Computed values

| compound | symmetry | method | remark | formation energy [eV/atom] | lab value |
|---|---|---|---|---|---|
| lutetium niobium sulfide (LuNbS₆) | Pm | SevenNet-l3i5+D3(BJ) (machine-learned potential) | - | -1.13 | - |
| Pb4TeS3 | Pm-3m | r2SCAN | - | -0.57 | - |
| ZrSc₃B₂C₄ | Amm2 | r2SCAN | - | -0.77 | - |
| NiIr3 | Pm-3m | PBE | - | 0.10 | - |
| NaSn₂ intermetallic | C2/m | LDA | doubtful: it includes the strain energy of another functional's geometry | -0.15 | formation enthalpy -62.75 kJ/mol, or -0.2168 eV/atom (298 K, acid solution calorimetry) |
| InGa3O6 | Pc | PBE | - | -1.69 | - |
| lanthanum iridium silver antimonide (La₂IrAgSb₂) | R3m | MACE-MPA-0 (machine-learned potential) | - | -0.77 | - |
| Zn₆Ga₂AlBN₈ | P1 | PBEsol | - | -0.27 | - |